Simulation summary

cubic Laves phase SrAl2 was studied in PW91, where its density of states N(E) averaged over approximately E_F ± 0.2 eV equals 0.515 states/eV per atom.
tungsten mononitride (space group P63mc) was studied in revPBE, where its density of states N(E) averaged over approximately E_F ± 0.2 eV equals 0.692 states/eV per atom and its ⟨v_F⟩ equals 3.867 10⁵ m/s.
Mg2SnPBr3 (space group P4/mmm) was studied in LDA, where its density of states N(E) averaged over approximately E_F ± 0.2 eV equals 0.146 states/eV per atom.
CdHgAsCl (space group P3m1) was studied in PBE+D3(BJ), where its density of states N(E) averaged over approximately E_F ± 0.2 eV equals 0.142 states/eV per atom.
Within PBEsol, cubic Mn3Ga (space group Fm-3m) (+3% uniaxial strain along [110]) is found to have a density of states N(E) averaged over approximately E_F ± 0.2 eV of 0.893 states/eV per atom, a ⟨v_F⟩ of 1.716 10⁵ m/s, a highest spin moment of any atom of 2.546 Bohr magnetons, a strain energy of 1.138 meV atom⁻¹ and an applied uniaxial stress (σ > 0 for tension) of 3.951 GPa. Experimentally, unstrained Mn3Ga (I4/mmm) has an ordered moment of 2 μB (powder, for Mn, neutron diffraction).
CrFePd6 (space group I4mm) (uniaxial [110] strain of +1.5%, laterally clamped) was studied in LDA (remark: doubtful: the run may have ended in a false, metastable or unconverged electronic or spin state), where its density of states N(E) averaged over approximately E_F ± 0.2 eV equals 1.801 states/eV per atom, its spin polarization near the Fermi level equals 22.85 %, its highest spin moment of any atom equals 2.478 Bohr magnetons, its strain energy equals 3.413 meV atom⁻¹ and its applied uniaxial stress (σ > 0 for tension) equals 5.210 GPa.
α-tin (space group Fd-3m) (+1.5% biaxial (001) strain at constant perpendicular cell length) was studied in WC, where its density of states N(E) averaged over approximately E_F ± 0.2 eV equals 0.095 states/eV per atom.
PtPdTe2S2 (space group Pm) was studied in r2SCAN+rVV10, where its density of states N(E) averaged over approximately E_F ± 0.2 eV equals 0.141 states/eV per atom.
Within r2SCAN, HfWN2 (space group P-6m2) is found to have a density of states N(E) averaged over approximately E_F ± 0.2 eV of 0.218 states/eV per atom and a ⟨v_F⟩ of 2.735 10⁵ m/s.
Within PBEsol, AuCuSn8 (space group C222) (+2% strain applied along the [100] axis) (remark: doubtful) is found to have a density of states N(E) averaged over approximately E_F ± 0.2 eV of 0.470 states/eV per atom.
A sheet of Ta2CTe2 was studied in r2SCAN, where its density of states N(E) averaged over approximately E_F ± 0.2 eV equals 0.184 states/eV per atom.
CoPdNi2 (space group R3m) was studied in LDA, where its density of states N(E) averaged over approximately E_F ± 0.2 eV equals 1.245 states/eV per atom, its ⟨v_F⟩ equals 2.870 10⁵ m/s, its spin polarization near the Fermi level equals -69.30 % and its highest spin moment of any atom equals 1.677 Bohr magnetons.